DFT results

We ran PET-MAD-S 1.6 (machine-learned potential) on GeSi$_{3}$O$_{8}$ (#12) (+2% biaxial strain in (010), no Poisson relaxation) and found that its strain energy is 10.83 meV/atom and its mean in-plane normal stress in the tension-positive convention is 9.926 GPa.
We ran PBEsol on Li$_{4}$InVO$_{6}$ (#8) (-1% biaxial strain parallel to (001)) and found that its strain energy is 0.794 meV/atom and its mean in-plane normal stress in the tension-positive convention is -0.930 GPa.
We ran rigid-ion Morse (force field) on MgAl$_{2}$O$_{4}$ (magnesium aluminum oxide) (#74) and found that its K$_{0}$ is 224 GPa. In experiments on MgAl2O4 (normal spinel, Fd-3m), the bulk modulus is 193 GPa (literature compression study).
We ran PBEsol on a sheet of InSbTe$_{3}$ (ε$_{biax}$ = +1.5% in plane) (remark: doubtful) and found that its work function Φ is 5.09 eV.
When Ru$_{3}$Cu (#25) is calculated with r2SCAN, the N(E) within ~0.2 eV of E$_{F}$ is 1.171 states/eV per atom and the mean Fermi speed is 2.931 10⁵ m/s.
We ran PET-OMat-S (machine-learned potential) on Co$_{4}$C$_{2}$AsCl (#187) (under 8 GPa pressure) and found that its mean atomic volume is 10.5 Å³ per atom.
When Pt4TiSi3 (Pm) (-2.4% biaxial strain in the (010) plane) is calculated with PBE, the N(E) within ~0.2 eV of E$_{F}$ is 0.387 states/eV per atom.
When LaYAl$_{2}$O$_{6}$ (#121) (under 1.5 GPa pressure) is calculated with MACE-MPA-0 (machine-learned potential), the mean atomic volume is 10.7 Å³ per atom.
When beta-tetrabromosilane (+1.5% biaxial strain parallel to (100)) is calculated with r²SCAN+D3(BJ), the a-axis lattice constant is 9.999 Å, the unit-cell edge length b is 6.777 Å, the unit cell dimension c is 10.32 Å, the density is 3.380 g cm⁻³, the avg. NN distance r$_{NN}$ is 2.194 Å and the shortest Si nearest-neighbour distance is 2.193 Å. In the lab, SiBr4 (P21/c) shows a = 10.285, b = 6.763, c = 10.377 Å (single crystal, 271 K, single-crystal X-ray diffraction, on the paper's own axes). In the lab, unstrained SiBr4 (phase not stated) shows a density of 3.292 g/cm³ (202 K).
We ran LDA on Pt$_{4}$GeSi$_{3}$ (#6) and found that its mean atomic volume is 15.0 Å³ per atom.
We ran HSE06 on SiC (silicon carbide) (#156) (-1.5% biaxial strain parallel to (10-10)) and found that its calculated bandgap is 2.56 eV. Experiment gives unstrained SiC (hexagonal, P63mc) a band gap of 2.86 eV (single crystal).
When Ag2ZnSnS4 (Pmn21) is calculated with PET-MAD-S 1.6 (machine-learned potential), the Debye temperature (elastic) is 209.3 K.
When Mn2BiI (P3m1) is calculated with PBE (remark: doubtful), the avg. NN distance r$_{NN}$ is 2.895 Å.
When zinc-blende silver(I) chloride is calculated with PBEsol, the K$_{0}$ is 39 GPa. Experimentally, AgCl (Fm-3m) has a bulk modulus of 43.4 GPa (295 K, calculated from measured elastic constants).
We ran PBEsol on Sc$_{2}$O$_{3}$ (scandia) (#160) (uniaxial strain ∥ [1-100]: -1%) and found that its strain energy is 0.538 meV/atom and its tension-positive uniaxial stress is -1.377 GPa.
When InGaAlSb$_{3}$ (#186) is calculated with r2SCAN, the elastic stiffness constant C$_{33}$ is 110.1 GPa, the elastic stiffness constant C$_{44}$ is 21.78 GPa, the Poisson's ratio (Hill) is 0.264, the Vickers hardness predicted by an empirical model is 4.225 GPa, the aggregate compressional wave velocity V$_{P}$ is 4.127 km/s and the v$_{t}$ (polycrystal) is 2.336 km/s.